Computed values

| Formula | Symmetry | System | Method | Remark | Result | measured |
|---|---|---|---|---|---|---|
| BiBr3 | C2/m | - | rVV10 | - | minimum optical phonon frequency ω_min at the Γ point (imaginary modes negative) 33.29 1/cm | - |
| Ba2SnPbO6 | C2/m | -2% uniaxial strain along [100] | HSE06 hybrid DFT | - | maximum distance from Ba to its first-shell neighbors 3.225 Å; mean lateral strain ε_lat 0.544 % | - |
| Al4Sn2TeS | I-4 | - | HSE06 hybrid DFT | - | average volume per atom 27.4 Å³/atom | - |
| BaCa2Br6 | P-31m | - | r2SCAN meta-GGA | doubtful | electron effective mass 0.36 m_0 | - |
| WAl5 | R32 | [1-100] axis strained uniaxially by +2.4% | GGA-PBEsol | - | average volume per atom 15.4 Å³/atom | - |
| CuScTe2 | I-42d | - | PET-MAD-S 1.6 (machine-learned potential) | without LO-TO splitting | top zone-centre optical mode 236 1/cm | - |
| Hf5BN4 | I4/m | at p = 6 GPa | PET-MAD-S 1.6 (machine-learned potential) | - | minimum optical phonon frequency ω_min at the Γ point (imaginary modes negative) 129.0 1/cm | - |
| CaY2Pt2Au | I4mm | - | OFR2 | - | ΔEf -1.03 eV/atom | - |
| GaScAl3N5 | P1 | - | r2SCAN meta-GGA | - | average volume per atom 11.3 Å³/atom | - |
| CaScCuTe3 | P2_1/m | - | PET-OMat-S (machine-learned potential) | - | incompressibility 37 GPa | - |
| SrAs2 | P2_1/m | - | r2SCAN meta-GGA | without LO-TO splitting | top zone-centre optical mode 249 1/cm | - |
| Rb2LaBiSe4 | P2/m | - | GGA-PBEsol | - | ε(0) 22.5 | - |
| ZnYGaSn | Pmmm | - | GGA-PBEsol | - | average DOS within approximately ±0.2 eV of the Fermi level 0.441 states/eV per atom; Voigt–Reuss–Hill shear modulus 37.81 GPa; Young's modulus (Voigt–Reuss–Hill average) 96.66 GPa; free-carrier plasma energy averaged over all directions 6.547 eV; direction-averaged ρλ 10.71 10⁻¹⁶ Ω m²; Poisson's ratio (Hill) 0.278 | - |
| Ba2MgB2O6 | R-3m | - | SevenNet-l3i5+D3(BJ) (machine-learned potential) | - | average volume per atom 12.6 Å³/atom | volume = 12.38 Å³/atom (diffraction) |
| Ba2LiMgAu4Zn4 | C2/m | - | HISS | - | average volume per atom 22.7 Å³/atom | - |
| ZnP2 | P63/mmc | - | DFT-LDA | - | ΔEf 0.06 eV/atom | ZnP2 (tetragonal, P41212): formation enthalpy = -101.7 kJ/mol (298 K) |
| Ti3W3Al2C4 | P-3m1 | - | r2SCAN+SOC | - | average volume per atom 12.5 Å³/atom | - |
| ordered Mg0.4Zn0.6Se | R3m | cell parameters taken from Mg2Zn3S5 | r2SCAN meta-GGA | - | ⟨ε∞⟩ 5.453; n∞ (orientational average) 2.335; optical birefringence (extraordinary minus ordinary) -0.033 | - |
| CaZn3Ge | P4mm | - | HSE06 hybrid DFT | - | minimum optical phonon frequency ω_min at the Γ point (imaginary modes negative) 74.25 1/cm | - |
| Pb2Ge3C | Cm | at p = 6 GPa | GGA-PBEsol | - | minimum optical phonon frequency ω_min at the Γ point (imaginary modes negative) 25.18 1/cm | - |
| Cd4HgS4Se | R3m | - | WC | - | theoretical Eg (direct) 0.529 eV | - |
| ZrIrZnIn | F-43m | [110] axis strained uniaxially by -1% | r2SCAN meta-GGA | - | volumetric mass density 11.11 g/cc; ⟨dNN⟩ 2.822 Å; minimum distance from In to its nearest neighbors 2.822 Å; maximum distance from In to its first-shell neighbors 2.827 Å; mean lateral strain ε_lat 0.487 % | - |
| Ga3AlAs2Sb2 | Pmm2 | - | HSE06 hybrid DFT | - | theoretical Eg (direct) 0.888 eV | - |
| SrPdIn | C2/m | - | HSE06 hybrid DFT | - | ΔEf -0.70 eV/atom | - |